At the r2SCAN+rVV10 level, Tb2SbN (P4/nmm) shows a formation energy of -1.66 eV per atom.
According to DFT (r2SCAN), the niobium copper silicide NbCuSi (P4/nmm, No. 129) has a product of λ and the phonons' mean square energy in r2SCAN, with any correction for spin-orbit coupling of 88 meV² and a logarithmic mean energy of the phonons that couple of 22.1 meV.
At the Boltzmann equation in r2SCAN+rVV10 level, LaGeSe3 (P21/c) shows a share of the lattice thermal conductivity that is tunnelling between modes at 300 K by the Boltzmann equation in r2SCAN of 13.19 %, a ratio of the best direction's lattice thermal conductivity to the worst's at 300 K by the Boltzmann equation in r2SCAN of 1.26, a lattice thermal conductivity in its worst direction at 300 K by the Boltzmann equation in r2SCAN of 1.16 W/(m K), a mean width of the phonons, as a share of their frequency, at 300 K by the Boltzmann equation in r2SCAN of 1.74 % and a mean lattice thermal conductivity at 300 K by the Boltzmann equation in r2SCAN of 1.30 W/(m K).
According to vdW-DF-cx, Na2S (Pnma) has a volume of 21.6 Å³ per atom. Experimentally, Na2S (Fm-3m) has a volume of 23.39 Å³/atom (diffraction).